DFT results

Q: What does r2SCAN+rVV10 give for rhombohedral Mg₂Zr₂N₃ [R-3m]?
A: The volume is 13.2 Å³/atom.

In the lab, CoB (Pnma) shows a volume of 7.86 Å³/atom (diffraction).
Q: What does DFT-r2SCAN give for orthorhombic CoB [Pnma]?
A: The volume is 7.5 Å³/atom.